First-principles data

Nb6InSn (Pm-3, no. 200); PBE; volume per atom 18.8 Å^3/atom
LiVCl3 (R3c, no. 161); r²SCAN; volume per atom 19.5 Å^3/atom
Sc2TcO5 (C2/m, no. 12); r²SCAN; volume per atom 11.5 Å^3/atom
copper manganite (C2/c, no. 15); r²SCAN; volume per atom 10.3 Å^3/atom [experiment: CuMn2O4 (Fd-3m): volume = 10.25 Å³/atom (diffraction)]